Compound; Symmetry; System; Functional; Remark; Volume [Å³ per atom]; expt.
Sb4S3; R-3m; (0001) biaxial strain, ε = -2%; LDA; doubtful: it relaxed to a cell whose proportions differ from the given one's by over 8%; 24.5; -
Pd5GaP; P4/mmm; -; AM05; -; 14.4; -
Cs4AuH3; Pmm2; -; PBEsol; -; 35.1; -
LiAlSe2; I-42d; -; PBEsol; -; 23.1; -
Hf2Ni2Au; P4/mbm; (100) biaxial strain, ε = -2%; SG4; -; 15.2; -
Cu5Al4; I4/mmm; -; EAM (force field); -; 12.6; -
In5P4Sb; I-4m2; -0.75% uniaxial strain along [001]; PBEsol; -; 27.0; -
NaAg2AlCl6; R3; +2.4% biaxial strain in the (10-10) plane; PBEsol; -; 22.3; -
ordered In0.8Al0.1Ga0.1P0.6As0.4; C2; -; r²SCAN; -; 25.6; -
Ga3NAs2; P3m1; -; PBEsol; -; 18.8; -
TiSi3C4; Amm2; -; r²SCAN; -; 11.0; -
chalcopyrite copper aluminum diselenide; I-42d; +0.5% [001] uniaxial strain; r²SCAN; -; 21.6; unstrained CuAlSe2 (I-42d): volume = 21.54 Å³/atom (diffraction)